{"formula": "ordered Hg0.5Zn0.5Te", "sg": "P-4m2", "xc": "DFT-LDA", "remark": "doubtful: the gap is so narrow that the bands may be crossed or inverted", "calculated minimum direct energy gap [eV]": 0.082}
{"formula": "NaSbF6", "sg": "Fm-3m", "xc": "HSE06@PBE", "calculated minimum direct energy gap [eV]": 7.718}
{"formula": "Sr2ZnN2", "sg": "I4/mmm", "case": "on the lattice of Ca2ZnN2", "xc": "PBE0@PBE", "calculated minimum direct energy gap [eV]": 2.450}
{"formula": "CdCSe3", "sg": "R-3c", "xc": "HSE06@PBE", "calculated minimum direct energy gap [eV]": 1.376}
{"formula": "wurtzite BN", "xc": "WC", "calculated minimum direct energy gap [eV]": 8.251, "measured": "BN (hexagonal (layered), P63/mmc): smallest direct gap = 6.42 eV (film, 300 K, photocurrent excitation spectroscopy)"}
{"formula": "Ga2AlN3", "sg": "I-4m2", "xc": "r2SCAN meta-GGA", "calculated minimum direct energy gap [eV]": 2.900, "measured": "Ga2AlN3 (alloy, P63mc): band gap = 4.09 eV (film, photoluminescence peak)"}
{"formula": "sphalerite (ZnS)", "case": "(001) in-plane biaxial strain of -3%, no out-of-plane cell relaxation", "xc": "HSE06 hybrid DFT", "calculated minimum direct energy gap [eV]": 3.746, "measured": "unstrained ZnS (zincblende, F-43m): band gap = 3.68 eV (300 K)"}
{"formula": "rhombohedral LaAlO3", "sg": "R-3c", "xc": "r2SCAN meta-GGA", "calculated minimum direct energy gap [eV]": 4.598, "measured": "band gap = 5.6 eV (single crystal, optical measurement)"}